Calculated properties

* CdZnSe2 (R3m), -1% biaxial strain in the (0001) plane: PBEsol+D3 calculated smallest direct gap 0.547 eV [measured: unstrained CdZnSe2 (alloy, F-43m): band gap = 2.1 eV (experimental value quoted from Adachi's 2009 compilation)]